First-principles data

| Formula | Symmetry | Case | Method | Remark | Result | lab value |
|---|---|---|---|---|---|---|
| orthorhombic lanthanum titanium trioxide (001) surface | - | 5.5 Å thin film | DFT (PBEsol) | - | surface formation energy 1.2 J/m2 | - |
| BiSbSeTe2 | - | sheet | HSE06 hybrid DFT | doubtful | electron affinity χ 4.3 eV | - |
| Sn6Ge3Si5 | P1 | Mg substituting for Sn (site 5 of 6), 1 in 12 | DFT-LDA | doubtful: it includes the strain energy of another functional's geometry | substitution energy E_sub 0.7 eV | - |
| ordered Si1.5Ge0.5C (100) surface | I-4m2 | 9.8 Å thin film | DFT (PBE) | - | density of states within about 0.2 eV of the Fermi energy 0.125 states/eV per atom | - |
| rutile molybdenum dioxide | P4_2/mnm | - | MACE-MPA-0 (machine-learned potential) | - | volume per atom 12 Å³/atom | volume = 11.02 Å³/atom (diffraction) |
| SnGe13Si2 | P3m1 | neutral Ge vacancy (site 8 of 13), 64-atom cell, from the pure elements | DFT (PBE) | doubtful | defect formation energy 1.0 eV | - |
| ordered Ta0.5Nb0.5C | P4/mmm | - | PW91 | - | computed band gap 0.0 eV | - |
| ordered Sc0.5Ga0.5N (11-20) surface | P3m1 | 5.1 Å thin film | DFT (PBE) | - | surface formation energy 1.4 J/m2 | - |
| W3S4Se2 | Cm | neutral Va_{S} (site 3 of 4), supercell of 27 atoms | r2SCAN0 | - | computed maximum bandgap in the neighbourhood of the Fermi energy 1.883 eV; computed ε(lowest unoccupied) − ε(highest occupied) 1.883 eV | - |
| Mn2HgSn | Pmmm | - | DFT (PBE) | - | density of states within about 0.4 eV of the Fermi energy 0.659 states/eV per atom; maximum local spin moment 3.516 Bohr magnetons | - |
| ZnO | P42/mnm | (100) surface, 11.1 Å film | WC | - | VBM depth below vacuum 5.7 eV | ZnO (P63mc): ionisation energy = 7.82 eV (photothreshold) |
| OsSbSe | P2_1/c | - | HSE06 hybrid DFT | - | computed smallest valence-to-conduction band gap at the same k-point 2.022 eV | - |
| Cs2PtC2 | P-3m1 | Au substituting for Pt, 1 in 6 | DFT (PBE) | doubtful | net spin magnetization integrated over the cell 0.000 Bohr magnetons; maximum local spin moment 0.000 Bohr magnetons | - |
| silicon-XII | - | neutral Va_{Si} (site 1 of 2), supercell of 32 atoms | DFT (PBE) | - | mean outward displacement of first-shell atoms from the defect site -0.384 Å; maximum atomic displacement in the host lattice 1.143 Å | - |
| Fe2CoNi | P4/mmm | - | DFT (PBEsol) | - | E_form 0.0 eV atom⁻¹ | - |
| ordered Cs0.5Li0.5Cl | P4/nmm | - | DFT (PBE) | - | volume per atom 29 Å³/atom | - |